Relaxed structures from a DFT study of Ag on Zr's site in ZrO2 (Pca21)

They can include metastable forms and reference structures, such as a clean host or a free molecule. Learned potentials proposed many of the starting structures, and made any amorphous part.

The host's own cell (ZrO2), relaxed in HSE06 with the lattice held:
{"group": "Pca2_1", "cell": {"a": 5.286, "b": 5.072, "c": 5.097}, "sites": [["O", "4a", 0.1367, 0.0641, 0.3544], ["O", "4a", 0.2262, 0.5332, 0.7523], ["Zr", "4a", 0.0307, 0.2656, 0.0022]]}

The host's own cell (ZrO2), relaxed in DD-RSH-CAM with the lattice held:
{"group": "Pca2_1", "cell": {"a": 5.286, "b": 5.072, "c": 5.097}, "sites": [["O", "4a", 0.1396, 0.06, 0.3505], ["O", "4a", 0.2216, 0.5295, 0.7535], ["Zr", "4a", 0.0303, 0.2644, 0.0049]]}

A periodic cell (1 Ag, 64 O and 31 Zr atoms, charge +1), relaxed in DD-RSH-CAM with forces of up to 0.12 eV/Å left:
96
Lattice="10.5722 0 0 5.2861 -10.1442 0 5.2861 0 -10.1948" pbc="T T T"
Zr 16.008 -8.942 -10.185
Zr 13.383 -6.229 -10.159
Zr 10.735 -3.908 -10.174
Zr 16.017 -3.88 -10.187
Zr 8.162 -1.259 -10.175
Zr 18.641 -6.288 -10.139
Ag 10.828 -8.806 -10.014
O 19.97 -9.887 -8.996
O 6.723 -0.024 -9.042
O 14.706 -10.009 -8.911
O 11.987 -5.27 -8.868
O 17.288 -5.224 -8.885
O 14.643 -4.905 -8.9
O 9.342 -4.842 -8.885
O 12.048 -0.142 -8.898
O 16.607 -7.887 -8.427
O 13.943 -7.316 -8.432
O 11.309 -2.854 -8.418
O 6.023 -2.789 -8.429
O 8.647 -2.17 -8.359
O 13.949 -2.173 -8.399
O 8.695 -7.243 -8.346
O 11.319 -7.962 -7.751
Zr 5.103 -1.143 -7.679
Zr 13.168 -8.994 -7.625
Zr 18.343 -8.916 -7.642
Zr 15.692 -6.248 -7.615
Zr 13.042 -3.85 -7.611
Zr 7.723 -3.85 -7.629
Zr 10.46 -1.198 -7.609
Zr 10.326 -6.115 -7.517
O 9.14 -9.952 -6.399
O 14.44 -9.988 -6.376
O 6.53 -0.202 -6.419
O 6.434 -5.208 -6.345
O 11.737 -5.168 -6.31
O 9.076 -4.88 -6.339
O 14.374 -4.905 -6.348
O 11.78 -0.136 -6.333
O 7.193 -7.902 -5.86
O 12.511 -7.928 -5.857
O 15.117 -7.303 -5.87
O 12.476 -2.806 -5.867
O 4.551 -2.194 -5.88
O 9.851 -2.208 -5.853
O 7.184 -2.863 -5.847
O 9.815 -7.215 -5.736
Zr 10.741 -8.931 -5.147
Zr 16.026 -8.934 -5.07
Zr 8.057 -6.252 -5.051
Zr 5.427 -3.846 -5.064
Zr 8.071 -1.189 -5.121
Zr 13.392 -1.17 -5.084
Zr 13.388 -6.231 -5.048
Zr 10.726 -3.836 -5.014
O 14.656 -9.993 -3.875
O 9.387 -9.958 -3.841
O 6.725 -5.228 -3.779
O 12.051 -5.223 -3.785
O 9.387 -4.922 -3.791
O 14.681 -4.93 -3.793
O 6.726 -0.162 -3.841
O 12.04 -0.168 -3.751
O 8.655 -2.276 -3.376
O 6.028 -7.928 -3.303
O 11.286 -7.913 -3.348
O 8.619 -7.268 -3.261
O 13.964 -7.312 -3.312
O 11.311 -2.865 -3.27
O 6.015 -2.841 -3.302
O 3.382 -2.232 -3.328
Zr 5.115 -1.175 -2.561
Zr 10.276 -1.228 -2.572
Zr 13.028 -8.963 -2.549
Zr 7.793 -8.922 -2.534
Zr 5.125 -6.295 -2.508
Zr 10.414 -6.271 -2.536
Zr 7.754 -3.895 -2.523
Zr 13.066 -3.885 -2.508
O 1.31 -0.363 -1.379
O 8.958 -0.018 -1.419
O 9.097 -10.005 -1.27
O 6.4 -0.149 -1.261
O 6.478 -5.256 -1.236
O 11.734 -5.247 -1.249
O 3.823 -4.991 -1.246
O 9.106 -4.916 -1.246
O 12.459 -7.917 -0.773
O 9.768 -7.326 -0.788
O 7.183 -2.861 -0.763
O 4.545 -2.263 -0.775
O 9.83 -2.251 -0.774
O 7.128 -7.964 -0.684
O 4.547 -7.327 -0.685
O 1.95 -2.916 -0.709
Zr 8.065 -1.186 -0.012
